formula  symmetry  system  method  remark  result  measured
copper germanium sulphide  Imm2  -  r2SCAN  -  field gradient Vzz (Cu) 1.75 ×10²¹ V/m²; field gradient's asymmetry (Cu) 0.03; quadrupole coupling size (Cu) 9.33 MHz; highest NQR line (Cu) 4.67 MHz; field gradient Vzz (Ge) -8.21 ×10²¹ V/m²; field gradient's asymmetry (Ge) 0.49  -
NiRh5Zn4  P4/mmm  -  r2SCAN  -  plasma frequency 5.94 eV; rms Fermi velocity 5.86 ×10⁵ m/s; resistivity times mean free path 8.90 ×10⁻¹⁶ Ω m²; lowest plasma frequency 4.80 eV; highest plasma frequency 6.44 eV; resistivity times mean free path along best axis 7.29 ×10⁻¹⁶ Ω m²  -
monostrontium ruthenate  P63mc  99Ru Mössbauer spectrum  r2SCAN  -  isomer shift against Ru metal (Ru) -0.22 mm/s; field gradient's asymmetry (Ru) 0.00  -
RhZr4  I4/m  -  r2SCAN  -  elastic constant (C16) 13.5 GPa  -
La4N2Sb2Se  C2/m  -  r²SCAN+rVV10  -  interband ε2 (3 eV) 8.9; interband ε2 (5 eV) 7.7  -
Cl6KTeTl  P-31c  -  r²SCAN+rVV10  -  formation energy -1.2 eV/atom  -
Ba2GdInSe5  Cmc21  -  r²SCAN+rVV10  -  calculated band gap 1.6 eV  band gap = 2.24 eV (diffuse reflectance)
CoPtScZr  F-43m  -  r2SCAN  -  volume 17 Å³/atom  -
Br7ScTl4  C2/m  -  r²SCAN+rVV10  -  hole mass (along b) 0.87 m_e; hole mass (at 24° from the normal to the ab plane) 1.2 m_e; hole mass (at 6° from [10−1]) 2.5 m_e  -
Pd6TaW  Pmm2  -  r2SCAN  -  permittivity at 633 nm (ε1) 7.3; permittivity at 633 nm (ε2) 30  -
I6OSr4  P63mc  -  r²SCAN+rVV10  -  electron density of states mass 1.7 m_e; effective density of conduction states at 300 K 5.4e+19 per cm³; distance to the next conduction band 0.00 eV; hole mass 2.3 m_e; hole density of states mass 2.1 m_e; effective density of valence states at 300 K 7.7e+19 per cm³  -
CrHfLiSe4  P2/m  -  r2SCAN  -  Neel temperature 56 K; mean field temperature 111 K; Curie Weiss temperature 42 K; magnon bandwidth 37 meV; fastest magnon speed 5.6 km/s; slowest magnon speed 1.5 km/s  -
FrMg4Sb3  P4/mmm  -  r²SCAN+rVV10 shifted to the HSE06 gap  -  refractive index at 589 nm (across c) 3.35; refractive index at 589 nm (along c) 3.36  -
SrSeO4  I41/a  -  r2SCAN  -  mean electron effective mass 0.54 m_e  -
Mg2P3Rh5  Cmc21  -  r2SCAN  -  electrons per atom (filled shells, Rh 4d) 8.3; band centre from the Fermi level (filled shells, Rh 4d) -3.11 eV; electrons per atom (filled shells, P 3p) 3.6; band centre from the Fermi level (filled shells, P 3p) -5.49 eV  -
divanadium hydride  I41/amd  -  r2SCAN  elastically unstable  density 6.00 g/cm³  -
Ca3NbO6  P21/c  -  r2SCAN  -  elastic constant (C46) -1.5 GPa  -
Ir3InB2  Pmma  -  r2SCAN  -  resistivity times mean free path along worst axis 38.8 ×10⁻¹⁶ Ω m²  -
PtCr2O8  C2/m  -  r²SCAN+rVV10 shifted to the HSE06 gap  -  calculated onset above band gap 0.39 eV; onset of direct absorption at 10 per μm 3.23 eV; direct absorption at 589 nm 0.00 per μm; efficiency of an ideal solar cell 0.5 μm thick by direct absorption 10.3 %  -
Ba2Cu5Pt5  Pmmm  -  r2SCAN  -  nearest neighbours (Cu–Cu) 2.53 Å; nearest neighbours (Pt–Cu) 2.58 Å; nearest neighbours (Ba–Cu) 3.10 Å  -
AlZn3Zr2  P63/mmc  -  r2SCAN  -  field gradient Vzz (Zr) -1.46 ×10²¹ V/m²; field gradient's asymmetry (Zr) 0.66; quadrupole coupling size (Zr) 6.20 MHz; highest NQR line (Zr) 1.73 MHz; field gradient Vzz (Zn) 4.47 ×10²¹ V/m²; field gradient's asymmetry (Zn) 0.28  -
InPd4Sc5  P4/mmm  -  r2SCAN  -  plasma frequency 5.27 eV; rms Fermi velocity 5.73 ×10⁵ m/s; resistivity times mean free path 10.6 ×10⁻¹⁶ Ω m²; lowest plasma frequency 4.75 eV; highest plasma frequency 5.52 eV; resistivity times mean free path along best axis 9.64 ×10⁻¹⁶ Ω m²  -
TiRu4Al3  I4/mmm  -  r2SCAN  -  mean interband ε2 from 800 to 2500 nm 23  -
Nb3Co3Ir2  Pmmm  -  r2SCAN  -  mean Bader basin volume (Nb) 12.9 Å³; mean Bader basin volume (Co) 12.0 Å³; mean Bader basin volume (Ir) 19.3 Å³  -
Ca2PtCuN  P4/mmm  -  r2SCAN  -  resistivity times mean free path along worst axis 326 ×10⁻¹⁶ Ω m²  -
Tb5Au2Bi  I4/mcm  -  r2SCAN  -  electrons per atom (filled shells, Tb 5d) 2.1; band centre from the Fermi level (filled shells, Tb 5d) -1.84 eV; electrons per atom (filled shells, Au 5d) 9.5; band centre from the Fermi level (filled shells, Au 5d) -5.17 eV; electrons per atom (filled shells, Bi 6s) 1.6; band centre from the Fermi level (filled shells, Bi 6s) -11.30 eV  -
CaCuSi3Sr  Fmmm  -  r2SCAN  -  field gradient Vzz (Sr) -1.08 ×10²¹ V/m²; field gradient's asymmetry (Sr) 0.18; quadrupole coupling size (Sr) 7.95 MHz; highest NQR line (Sr) 1.32 MHz; field gradient Vzz (Ca) 0.24 ×10²¹ V/m²; field gradient's asymmetry (Ca) 0.17  -
Ge4Hf4ScTa  P4/m  -  r2SCAN  -  formation energy -0.7 eV/atom  -
Ca2LaPt  Cmcm  -  r2SCAN  -  resistivity times mean free path along worst axis 36.6 ×10⁻¹⁶ Ω m²; spin polarisation of current -2 %  -
O3Rb3SeV  R3c  -  HSE06  -  calculated least direct gap 4.23 eV; calculated band gap with spin-orbit coupling 4.15 eV  -
Ag2CdS3SeSi  Cm  -  r²SCAN shifted to the HSE06 gap  -  calculated onset above band gap 0.25 eV; onset of direct absorption at 10 per μm 3.46 eV; direct absorption at 589 nm 0.97 per μm; efficiency of an ideal solar cell 0.5 μm thick by direct absorption 17.2 %  -
AgAsSr2  Fm-3m  -  r²SCAN+rVV10 shifted to the HSE06 gap  -  refractive index at long wavelengths 5.45; electronic permittivity 29.7; refractive index at 589 nm 2.40; onset of direct absorption at 1 per μm 0.63 eV; calculated onset above band gap 0.38 eV; onset of direct absorption at 10 per μm 0.76 eV  -